Computed values

* CaFe2O4-type BaDy2O4: r2SCAN meta-GGA (remark: 4f levels left out) calculated band-gap energy 3.80 eV
* LiAg2VO4 (space group I-4, #82): r2SCAN meta-GGA ρ 5.34 g cm⁻³, energy relative to competing phases 10 meV/atom, cohesive energy E_c 4.60 eV/atom
* rutile-type WO2: a Pourbaix diagram (r²SCAN, with tabulated energies of ions and oxides) max. ΔG_pbx (pH 2, 0.9 to 1.5 V) 1.06 eV/atom
* Co3O4 (space group Fd-3m): r2SCAN meta-GGA shear modulus 90 GPa, elastic modulus (E) 238 GPa [lab value: shear modulus 83.7 GPa (polycrystal, 295 K, resonant ultrasound spectroscopy), Young's modulus 219 GPa (polycrystal, 295 K, resonant ultrasound spectroscopy)]
* Cs2Li2PbO4 (space group C2/m, #12): r2SCAN meta-GGA E_form -1.53 eV/atom
* VBeB2 (space group Cmcm, #63): r2SCAN meta-GGA ρ 4.40 g cm⁻³, cohesive energy E_c 5.75 eV/atom, Fermi-level density of states 0.40 per eV per atom
* VCo3Ni (space group Cm, #8): r2SCAN meta-GGA ρ 8.58 g cm⁻³, energy relative to competing phases 59 meV/atom, cohesive energy E_c 4.74 eV/atom, Fermi-level density of states 0.81 per eV per atom
* Pa2As3 (space group P4/nmm): r2SCAN meta-GGA ρ 10.00 g cm⁻³, cohesive energy E_c 5.37 eV/atom, Fermi-level density of states 0.763 per eV per atom